LuRu (Pm-3m): theory against experiment

Volume
- calculated, r2SCAN+SOC: 18.12 Å³/atom
- calculated, OFR2: 17.91 Å³/atom
- calculated, PET-OMat-S (machine-learned potential): 18.45 Å³/atom
- calculated, DFT (LDA): 17.18 Å³/atom
- calculated, optB88-vdW: 18.35 Å³/atom
- calculated, PET-OMAD-S (machine-learned potential): 17.76 Å³/atom
- calculated, DFT (PBE): 18.6 Å³/atom
- calculated, HSEsol+SOC: 17.75 Å³/atom
- calculated, r2SCAN+rVV10: 17.92 Å³/atom
- calculated, rSCAN: 18.22 Å³/atom
- calculated, DFT (PBEsol): 17.78 Å³/atom
- calculated, rev-vdW-DF2: 18.13 Å³/atom
- calculated, DFT (r2SCAN): 18.17 Å³/atom
- calculated, hybrid DFT (HSE06): 18.39 Å³/atom
- expt.: 18.45 Å³/atom (diffraction)

Lattice constant a
- calculated, DFT (r2SCAN): 3.312 Å
- calculated, DFT (PBEsol): 3.289 Å
- expt.: 3.329 Å (diffraction)